First-principles data

PBE+U predicts that Eu5Ga2Al3Sn (P-6m2, hexagonal) has a lattice parameter along the a axis of 5.719 Å and a c of 10.59 Å. PBEsol predicts that β-yttrium disilicate (+3% uniaxial deformation along [001]) has a directionally averaged hole effective mass (harmonic mean) of 2.943 m_e, an E_strain of 4.202 meV per atom and a stress along the uniaxial loading direction (positive for tension) of 3.691 GPa. PBEsol+U predicts that ZrO2 (C2/m) has a calculated minimum direct energy gap of 4.481 eV. Measurements on ZrO2 (monoclinic, P21/c) find a smallest direct gap of 5.3 eV (electron energy loss spectroscopy). optB86b-vdW predicts that rock salt titanium nitride (biaxially strained by +2.25% in the (001) plane) has a lowest zone-center optical phonon frequency (negative if imaginary) of 456.9 cm^-1. MACE-MPA-0 (machine-learned potential) gives cubic zirconium nitride (biaxially strained by +3% in the (001) plane) a mean atomic volume of 13 Å³ per atom. In experiments on unstrained ZrN (Fm-3m), the volume is 11.99 Å³/atom (diffraction). B3LYP gives rock salt rubidium bromide (Fm-3m, cubic) a calculated band-gap energy of 5.9 eV. Measurements on it find a band gap of 7.2 eV (NaCl structure). r2SCAN+rVV10 predicts that a sheet of Zr3SSe3Te2 has an electron affinity (EA) of 4.9 eV. LDA gives TiWO5 (I4mm, tetragonal) a mean atomic volume of 17 Å³ per atom.